Simulation summary

Formula  Space group  Case  Functional  Magnetic moment [μB/atom]  experiment
CuZn2As2O8  P-1  (001) surface, 6.3 Å film  r2SCAN  0.08  -
cubic intermetallic SmCd  Pm-3m, no. 221  -  PBE  3.00  saturation moment per atom 0.025 μB (polycrystal, 77 K, magnetization)